Simulation summary

Calculations on a neutral Ba-on-Ga antisite defect (BaGa) (11-fold site) in Ga6Ni4Ba (P-6m2) (33-atom cell, from the pure elements) with PBEsol yield a defect formation enthalpy ΔHf of 2.61 eV.
With HSE06, we obtain for the (110) surface plane of Ni3Fe2Mn (Amm2) (7.4 Å film) a calculated energy gap of 0.00 eV.
Calculations on the (100) surface of RhCo2Pt (I-4m2) (3.7 Å film) with PBEsol yield a vacuum work function of 5.07 eV.
Calculations on HgRb2GeSe4 (I-42m) with PBEsol yield a formation energy from the elements of -0.69 eV atom⁻¹.
Calculations on VPdAu (C2/c) with HSE06 yield a near-Fermi-level density of states (DOS, window half-width ≈ 0.4 eV) of 0.482 states/eV per atom.
With HSE06, we obtain for the (10-10) surface plane of ThFr2I6 (P-3m1) (14.5 Å film) a mean nearest-neighbor separation of 3.289 Å, a vertical distance between the film's topmost and bottommost nuclei of 12.51 Å and a smallest interatomic separation of 3.037 Å.
Calculations on a (100) film of TiMo2Al2 (about 10 Å thick (on the ordered crystal's own axes), with Ge for the outermost Al) with HSE06 yield a vacuum work function of 4.38 eV.
Calculations on a neutral vanadium vacancy defect (Va_V) in Pt6VZr (P4/mmm) (32-atom cell, from the pure elements) with PET-OMat-S (machine-learned potential) yield a defect formation enthalpy ΔHf of 1.21 eV.
With SevenNet-0 (machine-learned potential), we obtain for NbWNi2Ge2 (Pmn21) a Debye temperature from elastic wave velocities of 256.5 K.
With HSEsol, we obtain for the (110) surface plane of Pt5Ru (P4/mmm) (3.9 Å film) a calculated energy gap of 0.00 eV.
Calculations on a (0001) thin film of Au2PdMg4 (about 15 Å thick (on the ordered crystal's own axes), with Cd for the outermost Mg) with r²SCAN yield a vacuum work function of 3.99 eV.
Calculations on Cd5S2SeTe2 (Cm) with DD-RSH-CAM yield a calculated largest eigenvalue gap in the neighborhood of the Fermi level of 1.344 eV and a calculated highest occupied to lowest unoccupied eigenvalue gap of 1.344 eV.
With PBEsol, we obtain for the (010) surface plane of Sn2SrRb2Se4 (C2/m) (8.4 Å film) a calculated smallest valence-to-conduction band gap at the same k-point of 1.332 eV.
With r²SCAN, we obtain for the (110) surface of VMnGa (I4mm) (12.6 Å film) a γ_surf of 1.79 J m⁻².
Calculations on neutral F at an interstitial site (F_i) in LiMnBO3 (lithium manganese borate) (P-6) (36-atom cell) with TASK (remark: not the ground state) yield a net magnetic moment of the simulation cell (spin only) of 29.01 μB and a largest atomic spin magnetic moment of 4.644 μB.
With r²SCAN, we obtain for the (10-10) surface of NbMoCo4 (P-3m1) (8.1 Å film) (remark: doubtful: it includes the strain energy of another functional's geometry) a γ_surf of 2.79 J m⁻².
Calculations on substitutional Zn on the Ga site (ZnGa) in ordered In0.4Ga0.4Al0.2Sb (I-4m2) (1 in 6) with WC yield a calculated highest occupied to lowest unoccupied eigenvalue gap of 0.000 eV.
Calculations on the (100) surface of FeIr2 (C2/m) (9.3 Å film) with r²SCAN (remark: not the ground state) yield a total magnetic moment per atom of 1.21 μB per atom.
With MACE-MPA-0 (machine-learned potential), we obtain for the (110) surface plane of PbZrO4 (I41md) (12.3 Å film) a γ_surf of 0.76 J m⁻².
Calculations on Ca2ZrPbO6 (R3) with r²SCAN+rVV10 yield a calculated largest eigenvalue gap in the neighborhood of the Fermi level of 3.067 eV and a calculated highest occupied to lowest unoccupied eigenvalue gap of 3.067 eV.
Calculations on the (10-10) surface plane of Cu2AgSrSb2 (P-3m1) (11.4 Å film) with WC yield a near-Fermi-level density of states (DOS, window half-width ≈ 0.2 eV) of 0.466 states/eV per atom.
As measured, AuK5P2 (P63/mmc) has a = 5.636 Å (single crystal, single-crystal X-ray diffraction). With HSE06, we obtain for AuK5P2 (P63/mmc) a unit-cell edge length a of 5.674 Å and a c of 18.76 Å.
Calculations on Cu3Y3CdMg2 (Amm2) with r²SCAN yield a near-Fermi-level density of states (DOS, window half-width ≈ 0.4 eV) of 0.746 states/eV per atom, a modulus of rigidity (Hill average) of 25.88 GPa, a modulus of elasticity (Hill average) of 68.89 GPa, an E_mix (ref. MgYCu and CdYCu, both P-62m) of -6.064 meV/atom, a VRH Poisson's ratio of 0.331 and a speed of sound (longitudinal, polycrystalline) of 4.349 km s⁻¹.
Calculations on a neutral Pt vacancy defect (VPt) in GaNiPt2 (P4/mmm) (32-atom cell) with mTASK yield a near-Fermi-level density of states (DOS, window half-width ≈ 0.4 eV) of 0.726 states/eV per atom.